Calculated properties

As measured, Mg0.5Zn0.5O (alloy, P63mc) has a band gap of 4.5 eV (film). HSE06@PBE gives a neutral O vacancy (site 6 of 6) in ordered Mg0.5Zn0.5O (P3m1, No. 156) (36-atom simulation cell) a computed max. energy gap near E_F of 2.229 eV and a computed highest occupied to lowest unoccupied eigenvalue gap of 2.229 eV.

r2SCAN predicts that a 2D sheet of In5GaTe3Se3 (Cm, No. 8) (1-layer) (remark: doubtful: it includes the strain energy of another functional's geometry) has a formation enthalpy of -0.54 eV atom⁻¹.